First-principles data

[DFT (PBE)] 4H-Ag, (0001) surface, film thickness 12.1 Å: vacuum work function = 4.5 eV; vs measured: Ag (Fm-3m): work function 4.7 eV (mean of literature values)
[DFT (PBE)] NbW₂Mo₃ (space group Cmm2, #35), (0 1 0) surface, film thickness 9.0 Å: vacuum work function = 4.6 eV
[rev-vdW-DF2] Fe2SeTe (space group P4mm), sheet, 4 layers (remark: doubtful): vacuum work function = 4.4 eV
[DFT (PBE)] LiPdAgIn (space group F4̄3m, #216), (1 1 0) surface, film thickness 9.0 Å: vacuum work function = 4.2 eV
[DFT (PBE)] HfSnSe₂Te₂ (space group P2/m, #10), sheet, 1-layer slab: vacuum work function = 5.6 eV
[DFT (PBEsol)] B27 TiSi, (1 0 0) surface, film thickness 12.9 Å: vacuum work function = 3.0 eV
[PBEsol+U] ZnSn2O5 (space group Cmcm), (001) surface, 5.2 Å film: vacuum work function = 6.2 eV
[DFT (r2SCAN)] NiPb₃P₄ (space group I4̄2m, #121), (1 0 0) surface, film thickness 14.8 Å: vacuum work function = 4.3 eV
[DFT (r2SCAN)] Au₂InSnBi₂ (space group R3m, #160), (112̄0) surface, film thickness 9.4 Å: vacuum work function = 4.3 eV
[hybrid DFT (HSE06)] B₃NP₂ (space group Imm2, #44), (1 0 0) surface, film thickness 4.5 Å (remark: doubtful): vacuum work function = 6.1 eV
[DFT (PBE)] YRe2 (space group P63/mmc), (10-10) surface, 4.7 Å film: vacuum work function = 3.1 eV
[DFT (r2SCAN)] Au (space group Fm3̄m, #225), (1 1 1) surface, film thickness 9.5 Å: vacuum work function = 5.1 eV; vs measured: work function 5.5 eV ((111) face, two-photon photoemission)
[PBE+D3(BJ)] HfTiS₂Se₂ (space group Pm, #6), sheet, thickness of 2 layers: vacuum work function = 5.4 eV
[DFT (PBE)] Nb₂Mn (space group P3̄m1, #164), (0001) surface, film thickness 11.4 Å (remark: doubtful): vacuum work function = 3.4 eV
[PBE+D3(BJ)] Sr2CuO4 (space group I4/mmm), (001) surface, 6.2 Å film: vacuum work function = 3.7 eV
[DFT (r2SCAN)] TiNbGeSi₃ (space group C2, #5), (1 0 0) surface, film thickness 4.2 Å: vacuum work function = 4.4 eV
[DFT (LDA)] TiRuSi, (001) film, slab thickness of about 7 Å, indexed in the ordered cell, Si atoms nearest the surface replaced with C: vacuum work function = 3.5 eV
[DFT (r2SCAN)] ε-FeSi (space group P2₁3, #198), (0 0 1) surface, film thickness 6.6 Å (remark: doubtful): vacuum work function = 4.6 eV
[DFT (PBEsol)] MoP (space group P-6m2), (11-20) surface, 8.0 Å film: vacuum work function = 4.6 eV
[DFT (PBEsol)] HfSeTe, As-for-Te substitution (AsTe) in a sheet, doped with 8.33% arsenic: vacuum work function = 5.0 eV
[DFT (PBEsol)] Al₄BSb₅ (space group Imm2, #44), (1 0 0) surface, film thickness 6.3 Å: vacuum work function = 4.9 eV
[rev-vdW-DF2] TaS₂, Se-for-S substitution (SeS) in a sheet, 1 out of 24 (remark: doubtful): vacuum work function = 5.3 eV
[DFT (PBE)] C16 Zr₂Ni, (1 0 1) surface, film thickness 4.1 Å: vacuum work function = 3.6 eV
[DFT (PBE)] ordered Ba₀.₅Sr₀.₅ (space group Cmmm, #65), (0 1 0) surface, film thickness 10.1 Å: vacuum work function = 2.5 eV